Computed values

* PtS2 (space group R-3m), -3.6% equibiaxial strain in (0001), other strain components zero: MACE-MPA-0+D3(BJ) (machine-learned potential) energy relative to the unstrained cell 45.45 meV/atom, mean in-plane stress, positive in tension -12.07 GPa
* layered LiNbO2, +3% [11-20] uniaxial strain, lateral dimensions fixed: DFT-PBEsol energy relative to the unstrained cell 10.48 meV/atom, uniaxial stress, positive in tension 12.11 GPa
* ordered FrMnBr0.5Cl2.5 (space group Amm2), uniaxially strained by +2.4% along [100]: r²SCAN+rVV10 (remark: not the ground state) calculated band gap 2.45 eV
* K2O2Zn (space group I4/mmm): mBJ mean electron mass 0.90 m_e
* Cu2Ni (space group I4/mmm), constrained to the NiAu2 lattice: EAM (force field) (remark: without LO-TO splitting) top optical phonon 171 cm-1
* α-N (space group Pa-3), at 1.5 GPa: vdW-DF3-opt1 (remark: without LO-TO splitting) top optical phonon 2379 cm-1; vs measured: N2 (Pa-3) at ambient pressure: highest zone-centre phonon = 2328 cm⁻¹ (Raman)
* ZnHg3S4 (space group Amm2): DFT-HSE06 calculated band gap 0.98 eV
* ordered In0.25Al0.75Sb0.5P0.5 (space group P3m1): PET-OMat-S (machine-learned potential) (remark: without LO-TO splitting) top optical phonon 416 cm-1